Computed values

CuAl2 (space group I4/mmm) by DFT-PBEsol → compression modulus 104 GPa; vs measured: CuAl2 (I4/mcm): bulk modulus 117 GPa (powder, equation of state fit)
ordered Ta0.5Nb0.5N (space group P2/m) by PET-OMAD-S (machine-learned potential) → compression modulus 305 GPa
LiCaSb (space group P4/nmm) by PET-OMat-S+D3(BJ) (machine-learned potential) → compression modulus 41 GPa
YNbO4 (space group P2/c) by DFT-PBEsol → compression modulus 161 GPa
ordered Ta0.5Nb0.5Bi (space group Imm2) by DFT (LDA) → compression modulus 133 GPa
face-centered cubic Au by optB88-vdW → compression modulus 147 GPa; vs measured: bulk modulus 180 GPa (fcc)
ordered Al0.5Ga0.5P (space group P-4m2) by SevenNet-l3i5 (machine-learned potential) → compression modulus 80 GPa
Ag2TaTi (space group P4/mmm) by PET-OMat-S (machine-learned potential) → compression modulus 125 GPa
NiCoPCl (space group P3m1) by PET-OMat-S (machine-learned potential) → compression modulus 63 GPa
ordered Mg0.25Cd0.25Zn0.5O (space group C2), C2 ordering by MACE-MPA-0 (machine-learned potential) → compression modulus 97 GPa
PbCrO4 (space group Cmmm) by MACE-MPA-0 (machine-learned potential) → compression modulus 145 GPa; vs measured: PbCrO4 (P21/c): bulk modulus 57 GPa (powder, 295 K, X-ray diffraction in a diamond cell)
Zn5Mg2O7 (space group R3m) by MACE-MPA-0 (machine-learned potential) → compression modulus 126 GPa
W2HfTaN4 (space group Cm) by PET-MAD-S 1.6 (machine-learned potential) → compression modulus 293 GPa
pyrite-type MgTe2 by PET-OMat-S+D3(BJ) (machine-learned potential) → compression modulus 45 GPa
rutile SnO2, relaxed from Imma by rigid-ion Morse (force field) → compression modulus 214 GPa; vs measured: bulk modulus 205 GPa
AlSc5N6 (space group C2/m) by PET-OMat-S (machine-learned potential) → compression modulus 198 GPa